Th₇Rh₃ (space group P6₃mc, #186) by B3LYP -> volume 29 Å³/atom; vs experiment: volume 27.40 Å³/atom (diffraction)